We ran r²SCAN on Rb4MgCdO4 [I222] and found that its computed minimum vertical gap between the valence and conduction bands is 2.54 eV.
When WOS2 [P4212] is calculated with HSE, the computed minimum vertical gap between the valence and conduction bands is 1.02 eV.
We ran HSE on caesium tetrafluoroaluminate (CsAlF<sub>4</sub>) [P-62m] and found that its computed minimum vertical gap between the valence and conduction bands is 9.38 eV.
When perovskite potassium zinc trifluoride is calculated with HSE, the computed minimum vertical gap between the valence and conduction bands is 8.07 eV.
We ran r²SCAN+rVV10 on Sr<sub>3</sub>Cu<sub>2</sub>P<sub>2</sub>Se [R-3m] and found that its computed minimum vertical gap between the valence and conduction bands is 1.20 eV.
When PbSi2O5 [Pmn21] is calculated with HSE, the computed minimum vertical gap between the valence and conduction bands is 5.30 eV.
We ran HSE on TlCu<sub>2</sub>ICl<sub>2</sub> [P2<sub>1</sub>/m] and found that its computed minimum vertical gap between the valence and conduction bands is 3.31 eV.
We ran HSE on wurtzite GaN [P63mc] and found that its computed minimum vertical gap between the valence and conduction bands is 3.20 eV. In experiments on GaN (P63mc), the band gap is 3.44 eV (direct).
When NaLi2TaSe4 [P-42m] is calculated with HSE, the computed minimum vertical gap between the valence and conduction bands is 3.59 eV.
When aluminium monoxycarbide (Al<sub>2</sub>CO) [I-42d] is calculated with HSE06+D3, the computed minimum vertical gap between the valence and conduction bands is 3.25 eV and the mass density is 3.13 g/cm^3. Measurements on Al2CO (wurtzite type, P63mc) find a density of 3.09 g/cm³ (X-ray density, x-ray diffraction).
When ordered Ba<sub>0.2</sub>Ca<sub>0.8</sub>Te [I4/m] is calculated with HSE, the computed minimum vertical gap between the valence and conduction bands is 2.74 eV.
We ran HSE06+D3 on ThZnPN [P3m1] and found that its computed minimum vertical gap between the valence and conduction bands is 2.44 eV, its mass density is 8.04 g/cm^3 and its E<sub>hull</sub> (compound itself excluded from the hull) is 135 meV per atom.
When ZnGe<sub>3</sub>AsF [Imma] is calculated with HSE, the computed minimum vertical gap between the valence and conduction bands is 0.38 eV and the mass density is 5.03 g/cm^3.
When CaSn2Cl6 [R-3m] is calculated with r²SCAN+rVV10, the computed minimum vertical gap between the valence and conduction bands is 2.92 eV.
When FeAsP3 [P21] is calculated with HSE, the computed minimum vertical gap between the valence and conduction bands is 1.75 eV.
When Mg2ZnO3 [P-3m1] is calculated with HSE, the computed minimum vertical gap between the valence and conduction bands is 5.08 eV.
We ran HSE on RbGaTe<sub>2</sub> [I4/mcm] and found that its computed minimum vertical gap between the valence and conduction bands is 1.92 eV.
We ran HSE on RbIO3 [R3m] and found that its computed minimum vertical gap between the valence and conduction bands is 3.97 eV. In experiments on it, the band gap is 4.0 eV (powder).
We ran HSE on Li2PdCl6 [R-3] and found that its computed minimum vertical gap between the valence and conduction bands is 2.67 eV.
We ran GGA-PBE on LaRhS [P213] and found that its computed minimum vertical gap between the valence and conduction bands is 0.41 eV.
We ran HSE on Hg2AsCl2 [C2/m] and found that its computed minimum vertical gap between the valence and conduction bands is 2.53 eV.
We ran HSE06+D3 on aluminum oxide bromide (AlOBr) [Pmmn] and found that its computed minimum vertical gap between the valence and conduction bands is 5.98 eV, its mass density is 4.25 g/cm^3 and its E<sub>hull</sub> (compound itself excluded from the hull) is 56 meV per atom.
When LiSi<sub>2</sub>N<sub>3</sub> [Cmc2<sub>1</sub>] is calculated with HSE, the computed minimum vertical gap between the valence and conduction bands is 6.97 eV.
When sodium magnesium hydride (NaMgH<sub>3</sub>) [R-3c] is calculated with HSE, the computed minimum vertical gap between the valence and conduction bands is 4.85 eV.
We ran HSE on LiMg<sub>6</sub>Zn<sub>2</sub>ScO<sub>10</sub> [C2/m] and found that its computed minimum vertical gap between the valence and conduction bands is 5.88 eV.
When Ga<sub>2</sub>CrGeO<sub>8</sub> [Amm2] is calculated with r²SCAN, the computed minimum vertical gap between the valence and conduction bands is 1.58 eV.
We ran HSE on Cs3IrF6 [P-1] and found that its computed minimum vertical gap between the valence and conduction bands is 4.38 eV.
When MgInBr<sub>3</sub> [Pnma] is calculated with HSE, the computed minimum vertical gap between the valence and conduction bands is 2.88 eV.
We ran HSE06+D3 on Ca<sub>3</sub>Al<sub>2</sub>Si<sub>3</sub>O<sub>12</sub> garnet and found that its computed minimum vertical gap between the valence and conduction bands is 7.26 eV and its mass density is 3.69 g/cm^3. Experiment gives it a density of 3.5 g/cm³ (grossular garnet, specific gravity of mineral).
When post-perovskite NaZnF3 [Cmcm] is calculated with r²SCAN, the computed minimum vertical gap between the valence and conduction bands is 5.22 eV.
We ran HSE on Li<sub>2</sub>CeN<sub>2</sub> [P-3m1] and found that its computed minimum vertical gap between the valence and conduction bands is 2.80 eV.
When Cs2HgF4 [I4/mmm] is calculated with HSE, the computed minimum vertical gap between the valence and conduction bands is 5.29 eV.